First-principles data

[PET-OMAD-S+D3(BJ) (machine-learned potential)] chalcopyrite AgInSe2(110) surface (I-42d), 10.9 Å film: surface energy per unit area = 0.55 J/m2
[GGA-PBEsol] C1 N1 Nb1 Ta1 (R3m), substitutional Zr on the Nb site, 1 in 7: N(E) within ~0.4 eV of EF = 0.313 states/eV per atom
[r²SCAN] TiTaSi4 (C2), W substituting for Ti, 1 in 5: energy of substitution = 2.14 eV
[rev-vdW-DF2] Cr1 Si1 Te3 (R-3), substitutional Al on the Si site, 1 in 6: lattice parameter a = 6.854 Å, cell parameter along the c axis = 19.83 Å, average distance from the dopant site to its 4 nearest neighbors = 2.573 Å, volume change per atom = -1.682 %
[GGA-PBE] NaNdS2 (R-3m), (11-20) surface, 4.1 Å film: CBM depth below vacuum = 3.88 eV
[GGA-PBE] NiAs-type CrSb: volume = 20.4 Å³ per atom [expt.: volume 19.88 Å³/atom (diffraction)]
[GGA-PBEsol] Cu2 La1 Si2 (I4/mmm): lattice parameter a = 4.112 Å, cell parameter along the c axis = 9.821 Å, density = 6.443 g/cm^3, average nearest-neighbor distance = 2.553 Å, shortest interatomic distance = 2.403 Å [expt.: a = 4.152, c = 9.932 Å (ThCr2Si2 type, powder, 300 K, X-ray diffraction)]
[PET-MAD-S 1.6+D3(BJ) (machine-learned potential)] Rb8Se3S (Pm-3m): E_f = -1.29 eV per atom
[r²SCAN] ordered Mg0.25Cd0.25Zn0.5S(010) surface (Cm), 9.8 Å film: CBM depth below vacuum = 3.47 eV
[PET-OMat-S (machine-learned potential)] Ga4 N1 P3 (Amm2), neutral vacant N site, 32-atom cell, from the pure elements: defect formation enthalpy ΔHf = 1.59 eV
[SevenNet-0 (machine-learned potential)] Al5 Cu1 Mo1 W1 (P4/mmm), substitutional Ta on the Mo site, 1 in 4: energy of substitution = 0.38 eV
[GGA-PBE] Al1 In5 P6 (P-4m2): lattice parameter a = 4.155 Å, cell parameter along the c axis = 17.65 Å
[GGA-PBEsol] ordered Hf0.5Ti0.5VO4 (Immm): volume = 10.5 Å³ per atom
[r²SCAN] HfFeSi (Pnma), (010) surface, 7.9 Å film (remark: doubtful): WF = 4.46 eV
[GGA-PBEsol] ordered Na0.5Li0.5H2N (Fdd2): E_f = -0.48 eV per atom
[LAK] alpha-YAl3, neutral vacant Al site, 24-atom cell, Al-rich (remark: doubtful: it includes the strain energy of another functional's geometry): defect formation enthalpy ΔHf = 1.76 eV